Computed values

Crystal	Space group	Case	experiment	Method	Remark	Result
Ga2InNSbAs	Cm, No. 8	-	-	HSEsol+SOC	-	electronic DOS in a window of about ±0.4 eV centered on the Fermi energy 0.028 states/eV per atom; ΔE_mix vs. Imm2 Ga2InNSb2 and Imm2 Ga2InNAs2 16.73 meV atom⁻¹
LaMo2Si2C	P4/mmm, No. 123	-	-	rVV10	-	formation energy from the elements -0.43 eV atom⁻¹
CsSnCl3	I4/mcm, No. 140	-	CsSnCl3 (Pm-3m): volume = 33.35 Å³/atom (diffraction)	PBEsol0	-	atomic volume 33.1 Å^3/atom
TaVGe	P-62m, No. 189	-	-	PBEsol+DMFT	-	highest long-lived on-site d-electron moment in the paramagnetic (PM) phase 0.648 Bohr magnetons; highest instantaneous on-site magnetic moment of the d electrons 1.952 Bohr magnetons; effective mass enhancement 1.486
Ba2Rh2Zn	R-3m	-0.8% biaxial strain in the (0001) plane	-	DFT (r2SCAN)	-	lowest zone-centre optic mode frequency (negative when imaginary) 27.40 1/cm
Hf2VTiN4	Pmm2	-	-	DFT-PBEsol	-	atomic volume 10.3 Å^3/atom
CuInSiS4	I-4, No. 82	ε_biax = +1% in the (001) plane	-	revM06	-	calculated direct gap Eg,dir 4.532 eV
MnInAl2	I4/mmm, No. 139	-	-	hybrid DFT (HSE06)	-	electronic DOS in a window of about ±0.2 eV centered on the Fermi energy 0.398 states/eV per atom; spin polarisation in the vicinity of the Fermi level -22.68 %; G_VRH 29.53 GPa; VRH-averaged elastic modulus E 76.74 GPa; C11 117.1 GPa; C12 45.48 GPa
rutile TiO2	-	-	formation enthalpy = -943.9 kJ/mol (298 K, CODATA review of thermochemical data)	RPA@r2SCAN	-	formation energy from the elements -3.19 eV atom⁻¹
Mg3Rh3In	R-3m, No. 166	-	-	hybrid DFT (HSE06)	doubtful: it includes the strain energy of another functional's geometry	formation energy from the elements -0.66 eV atom⁻¹
W2PtPd3	Pmm2, No. 25	-	-	DFT (LDA)	doubtful: it includes the strain energy of another functional's geometry	formation energy from the elements -0.20 eV atom⁻¹
Hf2SnS4Se2	Cm, No. 8	-	-	r2SCAN+D3(BJ)	-	calculated electronic band gap 0.62 eV